DFT results

| crystal | space group | system | functional | remark | result | lab value |
|---|---|---|---|---|---|---|
| HfSnO4 | Imma | - | MACE-MPA-0 (machine-learned potential) | - | heat of formation -2.49 eV atom⁻¹ | - |
| MoVN2 | P4/mmm, #123 | at 5 GPa | DFT (PBEsol) | - | ΔV/V0 -1.368 % | - |
| Al2AsSb | P-4m2, #115 | - | r2SCAN meta-GGA | without LO-TO splitting | maximum zone-center phonon frequency (no LO-TO splitting) 366 cm-1 | - |
| ZnSiN2 | P3m1, #156 | at 10 GPa | HSE06+D3(BJ) | - | calculated lowest direct bandgap 2.186 eV | - |
| NbTaMo2 | Fm-3m, #225 | - | rSCAN | - | calculated bandgap energy 0.00 eV | - |
| InAl4Sb5 | Cm, #8 | - | DFT (PBEsol) | doubtful | electron effective mass 0.21 m₀ | - |
| Sr2HfRuO6 | I4/m, #87 | +1% biaxial strain in the (100) plane | DFT (PBEsol) | - | magnetic moment per atom 0.20 μB/atom | - |
| TiN | - | - | SCAN | - | V/N 9.5 Å³/atom | volume = 9.51 Å³/atom (diffraction) |